SnCl2, sheet by HSE03 → computed minimum vertical band gap 3.796 eV
cubic BaZrO₃ [Pm3̄m], P = 8 GPa, initial space group R3m by PBEsol → computed minimum vertical band gap 3.357 eV; vs experimental value: BaZrO3 (cubic perovskite, Pm-3m) at ambient pressure: smallest direct gap 4.86 eV (UV-visible transmittance)
orthorhombic InI [Cmcm], at 1.5 GPa by r²SCAN → computed minimum vertical band gap 1.338 eV
monoclinic ordered Ge₀.₂₅Si₀.₇₅O₂ [C2/m], ε_[001] = +2%, uniaxial by PW91 → computed minimum vertical band gap 4.128 eV
monoclinic ScGaSi₂O₇ [C2] by HSE03 → computed minimum vertical band gap 5.548 eV
ZnGeN2 [R3m], +1.6% biaxial strain in the (0001) plane, other dimensions held by PBEsol0 → computed minimum vertical band gap 0.969 eV; vs experimental value: unstrained ZnGeN2 (orthorhombic, Pna21): band gap 3.3 eV
K3NaTe2O6 [P-3], -2.4% biaxial strain in the (0001) plane by HSE06 → computed minimum vertical band gap 5.050 eV
trigonal In₅AlP₅As [P3m1], ε_[11̄00] = +1.6%, uniaxial by HSE03 → computed minimum vertical band gap 1.061 eV
orthorhombic Na₁₂Au₂CuAgO₈ [Amm2], under biaxial strain of -3% in the (001) plane, other dimensions fixed by HSEsol → computed minimum vertical band gap 3.028 eV
γ-CuBr [F4̄3m] by PBEsol → computed minimum vertical band gap 0.405 eV; vs experimental value: band gap 2.91 eV (γ, 298 K, direct)
Na3NbSe4 [I-43m] by LDA → computed minimum vertical band gap 1.111 eV
rhombohedral BaSnS₂ [R3̄m], in the unit cell of PbSnS₂ by PBE0 → computed minimum vertical band gap 2.369 eV; vs experimental value: unstrained BaSnS2 (monoclinic, P21/c): band gap 2.4 eV